{"compound": "CaBi4O9", "space_group": "Cmc21", "method": "r2SCAN meta-GGA", "ρ [g/cm3]": 8.33, "decomposition energy (negative if stable) [meV/atom]": 1, "crystal binding energy relative to isolated atoms [eV per atom]": 4.06}
{"compound": "TlCuPS3", "space_group": "P2_1/c, No. 14", "method": "r2SCAN meta-GGA", "mean atomic volume [Å³/atom]": 22.7}
{"compound": "Ag2HgSI2", "space_group": "Cmc2_1, No. 36", "system": "start: HSE06", "method": "GW (G0W0 from HSE06)", "computed energy band gap [eV]": 2.93}
{"compound": "Ho2HgO4", "space_group": "C2/m, No. 12", "method": "r2SCAN meta-GGA", "mean atomic volume [Å³/atom]": 14.6, "observed": "volume 14.80 Å³/atom (diffraction)"}